Au2Cu3Pd3 [Cmmm], +1% biaxial strain in the (001) plane by EAM (force field) -> strain energy per atom 0.921 meV per atom, mean in-plane normal stress in the tension-positive convention 0.993 GPa
Cu2AgRu [P2/m], +1.2% biaxial strain in the (001) plane by PBEsol -> mean atomic volume 13.5 Å3/atom
Ir2Ru3Si5 [C2/m], on the lattice of Co3Ir2Si5 by r2SCAN -> mean nearest-neighbor separation 2.350 Å, average distance from the Ru site to its first coordination shell 2.538 Å
Al5PAs3Sb [C222], C2 order with 40% unlike pairs by AK13 -> effective mass of electrons 0.40 m_0
K2LuYF8 [P4/mmm] by SevenNet-0 (machine-learned potential) -> mean atomic volume 15.3 Å3/atom
Fe6CoSi [P4/mmm], +0.5% biaxial strain in the (110) plane by SevenNet-0 (machine-learned potential) -> mean atomic volume 11.3 Å3/atom
Sn2NiPd4Co [Amm2] by PBEsol -> magnetic moment 0.16 μB/atom
Pr2Fe2O3Se2 [I4/mmm], -1.5% biaxial strain in the (001) plane by v2-sregTM -> density of electronic states g(E) within roughly 0.2 eV on either side of the Fermi level 0.790 states/eV per atom, spin polarization near the Fermi level 76.91 %, largest local magnetic moment (spin contribution) 3.066 μB
RhNaCs2F6 [Fm-3m] by HSE06 -> E_f -2.57 eV/atom
Pt4BaO8 [R-3m] by SCAN (remark: doubtful: it includes the strain energy of another functional's geometry) -> E_f -0.94 eV/atom
C8H2Cl4O4 [C2/m], at 4.5 GPa by r2SCAN+D3(BJ) -> theoretical smallest direct gap 3.469 eV
Al3Fe4Mn [P4/mmm] by PBEsol -> bulk modulus B_0 208 GPa
AuNCO [R-3] by HSE06+D3(BJ) -> theoretical band gap 2.96 eV
B8P6SbAs [Amm2], -2.4% uniaxial strain along [001] by r2SCAN -> effective mass of electrons 0.29 m_0
Al2Ni [C2/m], -0.75% biaxial strain in the (100) plane by r2SCAN -> mean atomic volume 13.1 Å3/atom
PbSrGe2O6 [Fm-3m] by r2SCAN -> mean atomic volume 11.2 Å3/atom
ScAgSe2 [P3m1] by PBEsol -> effective mass of electrons 0.77 m_0
Ir2PdTa3 [P4/mmm] by SOGGA11 -> density of electronic states g(E) within roughly 0.2 eV on either side of the Fermi level 0.753 states/eV per atom
Sc4SrPbO8 [P-31m] by MACE-MPA-0 (machine-learned potential) -> mean atomic volume 17.0 Å3/atom
Y2STeH2 [P-3m1] by PBEsol+SOC -> theoretical band gap 1.27 eV
AlK3P2 [C2/c] by HSE06 -> E_f -0.39 eV/atom
PbScBa6O2 [P4/mmm], P4/mmm order with 67% unlike pairs by r2SCAN -> density of electronic states g(E) within roughly 0.4 eV on either side of the Fermi level 0.895 states/eV per atom, energy relative to the Fm-3m ordering -17.09 meV per atom
Hf2WSi2Ge [Cmmm] by PET-MAD-S 1.6 (machine-learned potential) -> bulk modulus B_0 149 GPa
NiPdPtFe5 [Amm2] by PBEsol+DMFT -> largest long-lived d-shell local moment in the paramagnetic state 2.244 μB, maximum instantaneous local moment of a d shell 2.606 μB
Al4CuAg2Ir [P3m1], +0.5% biaxial strain in the (0001) plane by r2SCAN -> unit-cell parameter a 4.246 Å, cell parameter along the c axis 8.088 Å, D_calc 7.620 g/cm3, mean nearest-neighbor separation 2.550 Å, minimum distance from Cu to its nearest neighbors 2.451 Å, longest Cu bond length in the first coordination shell 2.888 Å
Au4PdY [F-43m] by HSE06 -> mean atomic volume 19.1 Å3/atom
InMg [C2/m] by vdW-DF-cx -> mean atomic volume 23.6 Å3/atom; vs measured: InMg (P4/mmm): volume = 23.03 Å³/atom (diffraction)
Ir9FeV2 [P4/mmm] by r2SCAN (remark: not the ground state) -> polycrystalline transverse sound velocity 3.329 km/s, θ_D^el 457.8 K
ZrIn2Cl6 [P-31m], at 3 GPa by r2SCAN+rVV10 -> theoretical smallest direct gap 1.789 eV
HfTe2 [P6_3mc] by mBEEF -> density of electronic states g(E) within roughly 0.2 eV on either side of the Fermi level 0.210 states/eV per atom
Fe3Ta2La [P4/mmm], spins alternating (100) planes by r2SCAN (remark: doubtful: it includes the strain energy of another functional's geometry) -> ΔE relative to the FM-initialized calculation -25.49 meV per Fe atom
AlRu6Ni [P4/mmm], on the lattice of NiCu6Al by MACE-MPA-0 (machine-learned potential) -> G_VRH 169.5 GPa, E_VRH 461.3 GPa, c11 713.7 GPa, c12 434.5 GPa, c13 493.8 GPa, c33 712.4 GPa